{"formula": "MnGaGe", "sg": "P4/nmm", "case": "ferromagnetic (110) sheets with alternating magnetization", "xc": "r2SCAN meta-GGA", "mass per unit volume [g/cc]": 6.725, "mean nearest-neighbour distance [Å]": 2.519}
{"formula": "C₇H₅N", "sg": "Pc", "xc": "DFT-LDA", "effective mass of electrons [m_e]": 2.33}
{"formula": "Hf6ZnBi2", "sg": "P-62m", "xc": "SevenNet-l3i5 (machine-learned potential)", "average volume per atom [Å³/atom]": 22.3}
{"formula": "Al7As4Sb3", "sg": "R3", "xc": "r2SCAN meta-GGA", "formation energy [eV per atom]": -0.45}
{"formula": "Si₂CP₄", "sg": "Aea2", "case": "+5.4% shear, axes [010] and [100]", "xc": "optB88-vdW", "mean density of states in a window of roughly ±0.4 eV centred on EF [states/eV per atom]": 0.134, "strain-induced change in total energy [meV/atom]": 0.686, "tangential stress [GPa]": 0.198}
{"formula": "TaOsAgO₆", "sg": "P312", "xc": "r2SCAN meta-GGA", "mean density of states in a window of roughly ±0.2 eV centred on EF [states/eV per atom]": 0.243, "spin polarization near the Fermi level [%]": 99.82, "maximum local spin moment [μB]": 1.596}
{"formula": "ZrSc₂Pt₃Cd₃", "sg": "Amm2", "xc": "PET-OMAD-S (machine-learned potential)", "modulus of rigidity (Hill average) [GPa]": 30.57, "Young's modulus E in the Hill approximation [GPa]": 84.46, "Hill-averaged Poisson ratio": 0.382, "longitudinal acoustic velocity (polycrystalline average) [km s⁻¹]": 3.832, "polycrystalline transverse sound velocity [km s⁻¹]": 1.676, "elastic-constant Debye temperature TD [K]": 212.2}
{"formula": "C₆H₁₄P₄O₄Te₂", "sg": "P-1", "xc": "SOGGA11", "effective mass of electrons [m_e]": 0.91}
{"formula": "NiWSe₄", "sg": "P2/c", "case": "+1.5% uniaxial deformation along [100], cell otherwise fixed", "xc": "DFT (PBEsol)", "mean density of states in a window of roughly ±0.4 eV centred on EF [states/eV per atom]": 0.633, "strain-induced change in total energy [meV/atom]": 2.024, "stress along the uniaxial loading direction (positive for tension) [GPa]": 2.271}
{"formula": "PbCO₃", "sg": "Pmmn", "case": "with the lattice vectors of BaCO₃", "xc": "HSE06 hybrid DFT", "calculated smallest valence-to-conduction band gap at the same k-point [eV]": 4.926, "expt.": "unstrained PbCO3 (Pnma): band gap = 4.4 eV"}
{"formula": "3R delafossite YCuO₂", "case": "ε_biax = +2.4% in the (10-10) plane", "xc": "HSE06 hybrid DFT", "a-axis lattice constant [Å]": 3.495, "c lattice constant [Å]": 17.53, "mass per unit volume [g/cc]": 4.855, "mean nearest-neighbour distance [Å]": 1.961, "shortest O nearest-neighbour distance [Å]": 1.857, "maximum distance from O to its first-shell neighbors [Å]": 1.857, "expt.": "unstrained YCuO2 (3-layer polytype, R-3m): a = 3.53, c = 17.13 Å (powder)"}
{"formula": "LiCdBN₂", "sg": "I-4m2", "case": "with the lattice vectors of LiMgBN₂", "xc": "HSE06 hybrid DFT", "calculated smallest valence-to-conduction band gap at the same k-point [eV]": 3.647, "directionally averaged hole effective mass (harmonic mean) [m_e]": 0.799, "elastic tensor component C11 [GPa]": 136.3, "elastic tensor component C12 [GPa]": 159.2, "elastic tensor component C13 [GPa]": 155.0, "elastic tensor component C33 [GPa]": 227.2}
{"formula": "ZnAlInS₂Te₂", "sg": "C2", "xc": "DFT-LDA", "remark": "doubtful: it includes the strain energy of another functional's geometry", "formation energy [eV per atom]": -0.60}
{"formula": "Sr₂ZrBiO₆", "sg": "P2₁/c", "case": "uniaxially strained by +0.75% along [010]", "xc": "MACE-MPA-0 (machine-learned potential)", "average volume per atom [Å³/atom]": 15.2}
{"formula": "Hg₃Bi₂S₂Cl₈", "sg": "C2/m", "xc": "rev-vdW-DF2+U", "remark": "doubtful", "directionally averaged hole effective mass (harmonic mean) [m_e]": 1.625}
{"formula": "Cs2SrSnGeTe4", "sg": "Cm", "case": "on the lattice of Cs2SrSnGeSe4", "xc": "evGW0@r2SCAN", "calculated energy band gap [eV]": 1.56}